r2SCAN+rVV10 run on PtSnTe (Pca21) finished: heat of formation = -0.58 eV/atom
r2SCAN meta-GGA run on CuPdF6 (R-3) finished: heat of formation = -1.61 eV/atom
r2SCAN meta-GGA run on Sr3Ga2O5Cl2 (I4/mmm) finished: heat of formation = -2.65 eV/atom
r2SCAN meta-GGA run on MnAuZn (Pnma) finished: heat of formation = -0.24 eV/atom
r2SCAN+rVV10 run on LuBiO3 (Pnma) finished: heat of formation = -2.57 eV/atom
r2SCAN meta-GGA run on RbPdF6 (R-3) finished: heat of formation = -1.79 eV/atom
GGA-PBE run on BaLaAuSn (F-43m) finished: heat of formation = -0.68 eV/atom
GGA-PBE run on Fe3Co4As (Im-3m) finished: heat of formation = -0.03 eV/atom
r2SCAN+U run on SrMnOF4 (P21) finished: heat of formation = -3.13 eV/atom
r2SCAN+rVV10 run on CaCuAs (P63/mmc) finished: heat of formation = -0.93 eV/atom
r2SCAN+rVV10 run on Y2CBr2 (P-3m1) finished: heat of formation = -1.56 eV/atom
GGA-PBE run on Y4Co5 (C2/m) finished: heat of formation = -0.20 eV/atom
r2SCAN+U+rVV10 run on W2HI5 (Amm2) finished: heat of formation = -0.08 eV/atom
r2SCAN meta-GGA run on Na2Cd2Si2O7 (C2) finished: heat of formation = -2.25 eV/atom
r2SCAN meta-GGA run on Zr2Cu (C2/m) finished: heat of formation = -0.08 eV/atom; vs measured: Zr2Cu (I4/mmm): formation enthalpy = -32.85 kJ/mol (high-temperature calorimetry)
r2SCAN meta-GGA run on Th2Mn2Co15 (R-3m) finished: heat of formation = -0.09 eV/atom
r2SCAN meta-GGA run on LiUN2 (I41/amd) finished: heat of formation = -1.43 eV/atom
r2SCAN+rVV10 run on KSb4F13 (I4/m) finished: heat of formation = -2.56 eV/atom
r2SCAN meta-GGA run on CsSnPO4 (P-1) finished: heat of formation = -2.18 eV/atom
r2SCAN meta-GGA run on CsGeF3 (R3m) finished: heat of formation = -2.62 eV/atom
r2SCAN meta-GGA run on FeNiP (P-62m) finished: heat of formation = -0.42 eV/atom
GGA-PBE run on IrIn2 (Fddd) finished: heat of formation = -0.15 eV/atom
r2SCAN meta-GGA run on LiTiF4 (I41md) finished: heat of formation = -3.48 eV/atom
r2SCANh run on KAgC2O5 (P1) finished: heat of formation = -1.36 eV/atom